First-principles data

[HSE] V₅Pt [Cmmm]: V/N = 13.2 Å³/atom
[LDA] ruthenium aluminide [Pm]: V/N = 13.4 Å³/atom [experiment: RuAl (Pm-3m): volume 13.39 Å³/atom (diffraction)]
[r²SCAN] AgCuZnSiSe₄ [I4̄]: V/N = 22.6 Å³/atom
[r²SCAN] MoSiC₂ [R3m]: V/N = 11.6 Å³/atom
[rVV10] C₂H₆Zn [P2₁/c], at a pressure of 1 GPa: V/N = 8.9 Å³/atom
[SevenNet-0 (machine-learned potential)] Na₃SeO₄F [P4̄3m]: V/N = 14.6 Å³/atom
[mBEEF] Cs3TaTe2Po2 [Fmm2]: V/N = 52.7 Å³/atom
[GFN1-xTB (tight binding)] GaAl₂P₃ [P3m1], at a pressure of 1 GPa: V/N = 21.4 Å³/atom
[LDA] sulvanite Cu3NbTe4 [P-43m]: V/N = 24.1 Å³/atom
[LDA] Mg₂ZnO₃ [Immm]: V/N = 9.1 Å³/atom
[HSE06+D3] CaAgSCl [R3̄m]: V/N = 23.4 Å³/atom
[HSE] Mg2Pb5S4Se3 [R3m]: V/N = 25.2 Å³/atom
[HISS] Ba₂CaNbO₆ [C2/m], under uniaxial strain of -4.5% in the [100] direction: V/N = 14.9 Å³/atom
[r²SCAN] SrPb₅Se₆ [C2/m], at a pressure of 1.5 GPa: V/N = 29.0 Å³/atom
[PET-OMAD-S (machine-learned potential)] barium antimonate [P4/mmm], ε_biax = -2% in the (001) plane: V/N = 13.8 Å³/atom [experiment: unstrained BaSb2O6 (P-31m): volume 15.59 Å³/atom (294 K, diffraction)]
[r²SCAN] Nb2Ru2CN [Pm]: V/N = 12.6 Å³/atom
[WC] Hf₂RuPd [Fm3̄m]: V/N = 17.2 Å³/atom
[r²SCAN] LiAl₂NbO₆ [R3]: V/N = 9.5 Å³/atom
[GGA-PBEsol] TiSe2 [Pbcn], -2.4% biaxial strain in the (001) plane: V/N = 20.3 Å³/atom [experiment: unstrained TiSe2 (P-3m1): volume 21.80 Å³/atom (diffraction)]
[r2SCAN+D3(BJ)] Sc₂In₂Se₅S [Cm]: V/N = 26.0 Å³/atom
[optB88-vdW] Cs2SrZn2S4 [C2/m]: V/N = 28.2 Å³/atom
[HSE] monoclinic Ba₂BiTaO₆: V/N = 15.7 Å³/atom
[PET-OMAD-S (machine-learned potential)] CsLiZnSe₂ [I4̄m2]: V/N = 24.8 Å³/atom
[rVV10] HfPt₂Se₅Te [P3m1], ε_biax = -0.8% in the (0001) plane: V/N = 24.2 Å³/atom
[rSCAN] Sc₂InN₃ [P3̄m1], under uniaxial strain of -0.5% in the [0001] direction: V/N = 11.8 Å³/atom
[HSE] ZrTe [P-6m2]: V/N = 23.7 Å³/atom [experiment: volume 23.68 Å³/atom (diffraction)]
[LAK] InAl₅As₃Sb₃ [P3m1]: V/N = 28.2 Å³/atom
[HSE] Mo8CrW [P-1]: V/N = 15.1 Å³/atom
[HSE] Cr3N [P6322], -1.5% biaxial strain in the (0001) plane: V/N = 9.5 Å³/atom
[r2SCAN+SOC] CsRb2NbSe3Te [Cm], +3% uniaxial strain along [010]: V/N = 40.4 Å³/atom
[GGA-PBEsol] HfThCl₈ [I4̄m2]: V/N = 24.4 Å³/atom
[r²SCAN] NaBrF₂ [P6₃/mmc]: V/N = 18.1 Å³/atom